{"formula": "Mg5Sn2O7", "sg": "C2/m", "xc": "PBEsol", "ρ_calc [g/cm^3]": 4.524, "mean nearest-neighbour (NN) spacing [Å]": 2.052, "lattice parameter along the a axis [Å]": 11.01, "b-axis lattice constant [Å]": 4.214, "unit cell dimension c [Å]": 7.804, "lattice parameter β (conventional cell) [°]": 107.3}
{"formula": "WTaS₂Te₂", "case": "2D form", "xc": "r2SCAN+rVV10", "remark": "doubtful: it includes the strain energy of another functional's geometry", "heat of formation [eV/atom]": -0.53}
{"formula": "AgCo", "sg": "Pm-3m", "xc": "PBEsol", "mean density of states in a window of roughly ±0.2 eV centred on EF [states/eV per atom]": 1.111, "spin polarization near the Fermi level [%]": -73.88, "C11 [GPa]": 146.7, "C12 [GPa]": 162.9, "C44 [GPa]": 123.4, "largest local magnetic moment (spin contribution) [μ_B]": 1.655}
{"formula": "shandite-type Sn₂Co₃S₂", "case": "spins alternating (0001) planes", "xc": "PBE", "magnetization M [Bohr magnetons per atom]": 0.00, "lab value": "Sn2Co3S2 (R-3m): net moment 0.129 μB/atom (roughly, at 2 K, by SQUID magnetometry, on a single crystal)"}
{"formula": "WMoSe4", "case": "sheet, +2.25% uniaxial strain along a shortest lattice vector", "xc": "PBE", "theoretical minimum direct band gap [eV]": 1.378}
{"formula": "Co₈VY₃", "sg": "R3m", "xc": "PBE", "largest local magnetic moment (spin contribution) [μ_B]": 1.330}
{"formula": "zinc-blende HgSe", "sg": "F-43m", "case": "on the lattice of CdSe", "xc": "PBE+U", "GH [GPa]": 12.97, "VRH-averaged elastic modulus E [GPa]": 35.82, "C11 [GPa]": 58.85, "C12 [GPa]": 45.77, "C44 [GPa]": 20.45, "lab value": "unstrained HgSe (F-43m): shear modulus 14.8 GPa (isotropic average of measured elastic constants), C11 69 GPa (0 K, 10 MHz ultrasonic pulse-echo), C12 46.4 GPa (ultrasonic), C44 22 GPa (single crystal, 298 K)"}
{"formula": "RuTiSr₂O₆", "sg": "I4/m", "case": "-1.5% uniaxial strain along [001]", "xc": "PBEsol", "volume [Å3/atom]": 11.8}
{"formula": "SnNbBa₂O₆", "sg": "I4/m", "xc": "MACE-MPA-0 (machine-learned potential)", "remark": "doubtful", "volume [Å3/atom]": 14.9}
{"formula": "Cd₂SeTe", "case": "2D form", "xc": "MS2", "mean density of states in a window of roughly ±0.2 eV centred on EF [states/eV per atom]": 0.183}
{"formula": "P", "sg": "Cmce", "case": "+1.6% biaxial strain in the (010) plane", "xc": "PBE+D4", "lowest zone-centre optic mode frequency (negative when imaginary) [1/cm]": 101.4}
{"formula": "thallium gallium ditelluride (TlGaTe₂)", "sg": "I4/mcm", "case": "-4.5% uniaxial strain along [001], other dimensions held", "xc": "MACE-MPA-0 (machine-learned potential)", "E_strain [meV/atom]": 14.27, "σ (uniaxial, tension positive) [GPa]": -3.097}